First-principles data

Ca3Ag3AsP2 [P-6]
functional: HSE06 hybrid DFT
calculated band gap: 0.2 eV

orthorhombic tridymite (silicon(IV) oxide) [#20], (110) face, 4.4 Å film
functional: DFT (PBE)
calculated band gap: 5.4 eV
experiment: bulk SiO2 (amorphous, fused silica): band gap = 8.9 eV

LiVF4 [I41/a]
functional: DFT (PBE)
calculated band gap: 1.4 eV

Au [Im-3m], (111) surface, 3.7 Å film
functional: PBE+D3
calculated band gap: 0.0 eV
experiment: bulk Au (Fm-3m): band gap = 0 eV (a metal, no gap)